First-principles data

Within HSE06@PBE, MgZnO2 (Cm) (+2.4% uniaxial strain along [010], other dimensions held) is found to have a calculated direct gap Eg,dir of 3.586 eV. In experiments on MgZnO2 (alloy, P63mc), the band gap is 4.5 eV (film).

Pt2CoNi (P2/m, #10) was studied in DFT (PBE) (remark: doubtful: it includes the strain energy of another functional's geometry), where its enthalpy of formation equals 0.0 eV per atom.